When monoclinic Na₂S₂SbScSe₂ (P2/m, monoclinic) is calculated with HSE06 hybrid DFT, the calculated bandgap is 1.80 eV. In the lab, Mn3Sn (P63/mmc) shows an ordered moment of 3 μB (for Mn, by neutron diffraction). We ran HSE06 hybrid DFT on hexagonal Mn₃Sn (P6₃/mmc, hexagonal) and found that its average DOS within approximately ±0.2 eV of the Fermi level is 0.408 states/eV per atom, its near-E_F spin polarization is -29.23 % and its largest atomic spin magnetic moment is 3.581 μ_B. We ran TASK on an atomically thin sheet of Bi₂GeSe₄ (remark: doubtful) and found that its ionization potential is 4.80 eV. We ran PET-MAD-S 1.6 (machine-learned potential) on monoclinic AgBiCa₂Te₄ (P2/m, monoclinic) (remark: without LO-TO splitting) and found that its ω_max(Γ) is 185 cm^-1. When tetragonal Fe₃RuTi₄ (I4/mmm, tetragonal) is calculated with GGA-PBEsol (remark: doubtful: the average over energy may be far from the value at the Fermi level itself, and can even change the other way), the average DOS within approximately ±0.4 eV of the Fermi level is 0.469 states/eV per atom. When rhombohedral Mo₂NbNi (R-3m, rhombohedral) is calculated with PET-OMat-S (machine-learned potential), the volume per atom is 15.5 Å³/atom. We ran HSE06 hybrid DFT on monoclinic Cs₂RbS₂Se₂Ta (P2, monoclinic) and found that its volume per atom is 38.6 Å³/atom. We ran WC on Mg4ZnHgAs4 (P3m1) and found that its threshold energy for strong absorption (10 per micrometer) is 1.359 eV, its optical reflectance for 589 nm light is 44.95 %, its n(589 nm) is 4.492, its 589 nm extinction coefficient is 1.573, its n(193 nm) is 0.887 and its 193 nm extinction coefficient is 2.342. When Cd2Zn4S5Se (P3m1) is calculated with GGA-PBEsol, the volume per atom is 21.5 Å³/atom. We ran rVV10 on tetragonal Al₈Cu₄Lu (I4/mmm, tetragonal) and found that its average DOS within approximately ±0.4 eV of the Fermi level is 0.280 states/eV per atom. When orthorhombic Hf₃In₂Ir₂MgNi (Amm2, orthorhombic) is calculated with SevenNet-0 (machine-learned potential) (remark: doubtful: it relaxed to a cell whose proportions differ from the given one's by over 8%), the isotropic shear modulus μ (Hill approximation) is 19.24 GPa, the E_Hill is 54.59 GPa, the polycrystalline Poisson's ratio ν (Hill average) is 0.419, the speed of sound (longitudinal, polycrystalline) is 3.339 km s⁻¹, the transverse elastic wave velocity in the polycrystal is 1.248 km s⁻¹ and the Debye temperature (elastic) is 159.7 K. We ran r2SCAN meta-GGA on IrRhSi2 (P21/m) (remark: doubtful: the average over energy may be far from the value at the Fermi level itself, and can even change the other way) and found that its average DOS within approximately ±0.2 eV of the Fermi level is 0.321 states/eV per atom.